| formula | space group | system | theory | volume [A^3/atom] | experimental value |
|---|---|---|---|---|---|
| HfAl | P-6m2 | +2% uniaxial strain along [1-100] | vdW-DF-cx | 19.4 | - |
| Ta5NbC6 | P-6 | at 6 GPa | MACE-MPA-0 (machine-learned potential) | 12.0 | - |
| Rh2O3(II)-type Ga<sub>2</sub>O<sub>3</sub> | - | - | r²SCAN | 9.5 | Ga2O3 (C2/m): volume = 10.44 Å³/atom (273 K, diffraction) |
| orthorhombic gallium aluminum nitride GaAl<sub>2</sub>N<sub>3</sub> | No. 21 | (100) biaxial strain, ε = +2% | PET-OMat-S (machine-learned potential) | 11.2 | - |
| hexagonal Li<sub>3</sub>P | - | - | GGA-PBE | 14.6 | volume = 14.63 Å³/atom (167 K, diffraction) |
| trigonal cadmium mercury telluride CdHg<sub>2</sub>Te<sub>3</sub> | No. 156 | - | GGA-PBE | 36.7 | - |
| rhombohedral ordered LiBr<sub>0.5</sub>Cl<sub>0.5</sub> | No. 166 | - | GGA-PBEsol | 18.0 | - |
| cubic CsSnI<sub>3</sub> | - | - | LDA | 43.7 | CsSnI3 (Pnma): volume = 43.59 Å³/atom (300 K, diffraction) |